Simulation summary

According to r2SCAN meta-GGA, Ti8CoOs3 in P4/mmm (remark: the magnetic order is undecided) has a maximum on-site magnetic moment of 1.31 μ_B, a magnetic polarization J of 0.00 T, a spin polarization ratio at the Fermi energy (absolute value) of 0.0 % and an energy change from FM to the most stable non-FM ordering of 0.0 meV per magnetic atom. At the r2SCAN meta-GGA level, Cs2NiSb2 in Immm (remark: the magnetic order is undecided) shows a maximum on-site magnetic moment of 0.50 μ_B, a magnetic polarization J of 0.00 T, a spin polarization ratio at the Fermi energy (absolute value) of 0.0 % and an energy change from FM to the most stable non-FM ordering of -1 meV per magnetic atom. According to r2SCAN meta-GGA, Li2CoCl4 in Cmmm has a maximum on-site magnetic moment of 2.61 μ_B, a magnetic polarization J of 0.00 T and an energy change from FM to the most stable non-FM ordering of -2 meV per magnetic atom. In the lab, it shows an ordered moment of 2.19 μB (for Co, in a crystal that orders only below 7 K, at 3.5 K, by neutron diffraction, on a powder) and a saturation moment per atom of 0.34 μB (powder, in a saturating field, 2.5 K, SQUID magnetisation at 70 kOe). At the r2SCAN meta-GGA level, KYbO2 in I-42d shows a maximum on-site magnetic moment of 0.95 μ_B, a magnetic polarization J of 0.15 T and an energy change from FM to the most stable non-FM ordering of 0.0 meV per magnetic atom. Measurements on KYbO2 (R-3m) find a saturation moment per atom of 0.3675 μB (powder, 0.54 K, pulsed-field magnetization). At the r2SCAN+rVV10 level, Mn3Rh4As in R-3m shows a maximum on-site magnetic moment of 3.98 μ_B, a magnetic polarization J of 1.48 T, a spin polarization ratio at the Fermi energy (absolute value) of 91 % and an energy change from FM to the most stable non-FM ordering of 25.2 meV per magnetic atom. At the r2SCAN+rVV10 level, Fe3Co3Si2 in P-4m2 shows a maximum on-site magnetic moment of 2.92 μ_B, a magnetic polarization J of 1.49 T, a spin polarization ratio at the Fermi energy (absolute value) of 89 % and an energy change from FM to the most stable non-FM ordering of 242 meV per magnetic atom. In experiments on Fe1.5Co1.5Si (alloy, Fm-3m), the saturation moment per atom is 1.405 μB (1.8 K, SQUID magnetometry). According to r2SCAN+U, GdCdAlTiO6 in Pc (remark: the magnetic order is undecided) has a maximum on-site magnetic moment of 6.86 μ_B, a magnetic polarization J of 0.76 T and an energy change from FM to the most stable non-FM ordering of 0.0 meV per magnetic atom. At the r2SCAN meta-GGA level, Eu3Be3AsP2 in P-62m shows a maximum on-site magnetic moment of 6.91 μ_B, a magnetic polarization J of 1.60 T, a spin polarization ratio at the Fermi energy (absolute value) of 16 % and an energy change from FM to the most stable non-FM ordering of 16 meV per magnetic atom. At the r2SCAN meta-GGA level, Ti3Sb in Pm-3n shows a maximum on-site magnetic moment of 0.59 μ_B, a magnetic polarization J of 0.42 T, a spin polarization ratio at the Fermi energy (absolute value) of 3 % and an energy change from FM to the most stable non-FM ordering of 14 meV per magnetic atom. According to r2SCAN+rVV10, La2CuZrO6 in P21/c has a maximum on-site magnetic moment of 0.54 μ_B, a magnetic polarization J of 0.00 T and an energy change from FM to the most stable non-FM ordering of -108.6 meV per magnetic atom. At the r2SCAN+U level, FeVO4 in Imma shows a maximum on-site magnetic moment of 3.99 μ_B, a magnetic polarization J of 0.00 T and an energy change from FM to the most stable non-FM ordering of -17.7 meV per magnetic atom. In the lab, FeVO4 (P-1) shows an ordered moment of 4.51 μB (for Fe, the largest of three sites, along the ellipse's major axis, at 2 K, by neutron diffraction). According to r2SCAN meta-GGA, MnFeCoNi in F-43m has a maximum on-site magnetic moment of 3.61 μ_B, a magnetic polarization J of 2.35 T, a spin polarization ratio at the Fermi energy (absolute value) of 48 % and an energy change from FM to the most stable non-FM ordering of 196 meV per magnetic atom. Experiment gives MnFeCoNi (fcc, Fm-3m) a saturation moment per atom of 0.19 μB (as-cast, not at 0 K). According to r2SCAN meta-GGA, MgMn5As4 in P-3m1 has a maximum on-site magnetic moment of 4.33 μ_B, a magnetic polarization J of 0.00 T and an energy change from FM to the most stable non-FM ordering of -338 meV per magnetic atom. At the r2SCAN meta-GGA level, LiCuF4 in P21/c shows a maximum on-site magnetic moment of 1.16 μ_B, a magnetic polarization J of 0.00 T and an energy change from FM to the most stable non-FM ordering of -103 meV per magnetic atom. According to r2SCAN meta-GGA, CaFe2S4 in Cccm has a maximum on-site magnetic moment of 3.32 μ_B, a magnetic polarization J of 0.00 T and an energy change from FM to the most stable non-FM ordering of -517 meV per magnetic atom. According to r2SCAN meta-GGA, Mn2Ir in Cmcm has a maximum on-site magnetic moment of 3.68 μ_B, a magnetic polarization J of 0.00 T, a spin polarization ratio at the Fermi energy (absolute value) of 0.0 % and an energy change from FM to the most stable non-FM ordering of -404 meV per magnetic atom. According to r2SCAN+U, Na6NiCl8 in Fm-3m has a maximum on-site magnetic moment of 1.70 μ_B, a magnetic polarization J of 0.00 T and an energy change from FM to the most stable non-FM ordering of -1 meV per magnetic atom. According to DFT (PBE), LiEuSb in Pnma has a maximum on-site magnetic moment of 6.84 μ_B, a magnetic polarization J of 1.05 T, a spin polarization ratio at the Fermi energy (absolute value) of 100 % and an energy change from FM to the most stable non-FM ordering of 19 meV per magnetic atom. At the r2SCAN meta-GGA level, Fe2NiGa in F-43m shows a maximum on-site magnetic moment of 2.86 μ_B, a magnetic polarization J of 1.32 T, a spin polarization ratio at the Fermi energy (absolute value) of 11 % and an energy change from FM to the most stable non-FM ordering of 101 meV per magnetic atom. When it is measured, the saturation moment per atom is 1.222 μB (inverse Heusler, Hg2CuTi type, SQUID magnetometry). At the r2SCAN meta-GGA level, Ce2Ni3Zn14 in R-3m (remark: the magnetic order is undecided) shows a maximum on-site magnetic moment of 0.90 μ_B, a magnetic polarization J of 0.08 T, a spin polarization ratio at the Fermi energy (absolute value) of 13 % and an energy change from FM to the most stable non-FM ordering of -2 meV per magnetic atom. At the r2SCAN meta-GGA level, Mn2Co3Sb2 in R3m shows a maximum on-site magnetic moment of 3.65 μ_B, a magnetic polarization J of 1.04 T, a spin polarization ratio at the Fermi energy (absolute value) of 72 % and an energy change from FM to the most stable non-FM ordering of 22 meV per magnetic atom. Experimentally, Co1.5MnSb (alloy, L2_1/C1_b) has a saturation moment per atom of 1.4 μB. According to r2SCAN+U, hexagonal CuFeO2 has a maximum on-site magnetic moment of 4.00 μ_B and a magnetic polarization J of 0.00 T. Experiment gives CuFeO2 (delafossite, rhombohedral, R-3m) a saturation moment per atom of 1.25 μB (powder, in a saturating field, 8 K, pulsed-field magnetization). Experiment gives CuFeO2 (R-3m) an ordered moment of 4.4 μB (for Fe, by neutron diffraction). According to r2SCAN meta-GGA, Th2Ta2Fe15 in R-3m has a maximum on-site magnetic moment of 2.83 μ_B, a magnetic polarization J of 1.45 T, a spin polarization ratio at the Fermi energy (absolute value) of 34 % and an energy change from FM to the most stable non-FM ordering of 184 meV per magnetic atom. According to r2SCAN+rVV10, NaV2HS2 in P4/mmm has a maximum on-site magnetic moment of 1.53 μ_B, a magnetic polarization J of 0.00 T and an energy change from FM to the most stable non-FM ordering of -362.9 meV per magnetic atom.